Computed values

TPSS run on gallium strontium vanadium oxide GaSr2VO6 (P4/mmm, tetragonal) (remark: doubtful: it includes the strain energy of another functional's geometry) finished: formation energy per atom = -2.6 eV/atom
vdW-DF-cx run on barium strontium niobium oxide BaSrNb2O6 (Fm-3m, cubic) finished: formation energy per atom = -3.2 eV/atom
PBE+D3(BJ) run on BiI (F-43m) finished: formation energy per atom = 0.4 eV/atom; vs experimental value: BiI (C2/m): formation enthalpy -13.33 kcal/mol (298 K)
LDA run on chromium sulfide Cr2S3 (R-3, rhombohedral) finished: formation energy per atom = -0.8 eV/atom; vs experimental value: Cr2S3 (phase not stated): formation enthalpy -110 kcal/mol (298 K)
MACE-MPA-0 (machine-learned potential) run on Ir-Pt-Cu-Al compound IrPtCu9Al (Imm2, orthorhombic) finished: formation energy per atom = -0.1 eV/atom
r2SCAN+D3(BJ) run on Na2HCl (R-3m, rhombohedral) (remark: doubtful: it includes the strain energy of another functional's geometry) finished: formation energy per atom = -1.2 eV/atom
PBE+U run on lithium chromium fluoride Li2CrF5 (C2/c, monoclinic) finished: formation energy per atom = -3.1 eV/atom
SCAN run on WRu3 (Pmmm) finished: formation energy per atom = 0.1 eV/atom
PBE+U run on Eu4SrSe5 (C2/m) finished: formation energy per atom = -2.3 eV/atom
WC run on indium gold oxide InAuO (P4/mmm, tetragonal) (remark: doubtful: it relaxed to a cell whose proportions differ from the given one's by over 8%) finished: formation energy per atom = 0.0 eV/atom
rev-vdW-DF2 run on ZnPb2HfO5 (P3m1) finished: formation energy per atom = -1.8 eV/atom
PBEsol run on titanium niobium oxide TiNbO4 (P21, monoclinic) finished: formation energy per atom = -2.9 eV/atom
PBE run on Mg2CdZnTe4 (Pm) finished: formation energy per atom = -0.7 eV/atom
LDA run on HgGeSe2 (P-6m2, hexagonal) (remark: doubtful: it includes the strain energy of another functional's geometry) finished: formation energy per atom = 0.1 eV/atom
PBEsol run on hexagonal Mg2Ni finished: formation energy per atom = -0.2 eV/atom; vs experimental value: formation enthalpy -39.57 kJ/mol, or -0.1367 eV/atom (calorimetry)
PBE run on VW2NbS8 (P3m1) (remark: doubtful: it includes the strain energy of another functional's geometry) finished: formation energy per atom = -0.9 eV/atom
LDA run on GeBiSbS4 (I-4m2, tetragonal) finished: formation energy per atom = -0.3 eV/atom
LDA run on PbGeO2 (P4/nmm, tetragonal) (remark: doubtful: it includes the strain energy of another functional's geometry) finished: formation energy per atom = -1.2 eV/atom
PBEsol run on rubidium gold gallium fluoride Rb2AuGaF6 (Fm-3m, cubic) finished: formation energy per atom = -2.2 eV/atom
RPBE run on hafnium molybdenum nitride HfMoN2 (P-3m1, trigonal) finished: formation energy per atom = -0.9 eV/atom
PBE run on In8N5Sb3 (Pm) finished: formation energy per atom = 0.3 eV/atom
PBE run on Na6GeTe (Pmmm) (remark: doubtful: it includes the strain energy of another functional's geometry) finished: formation energy per atom = -0.3 eV/atom
MACE-MPA-0 (machine-learned potential) run on barium zirconium tin oxide Ba3Zr2SnO9 (P4/mmm, tetragonal) finished: formation energy per atom = -3.0 eV/atom
r2SCAN run on tin phosphide SnP (P63/mmc, hexagonal), starting prototype: wurtzite (remark: doubtful: it includes the strain energy of another functional's geometry) finished: formation energy per atom = 0.1 eV/atom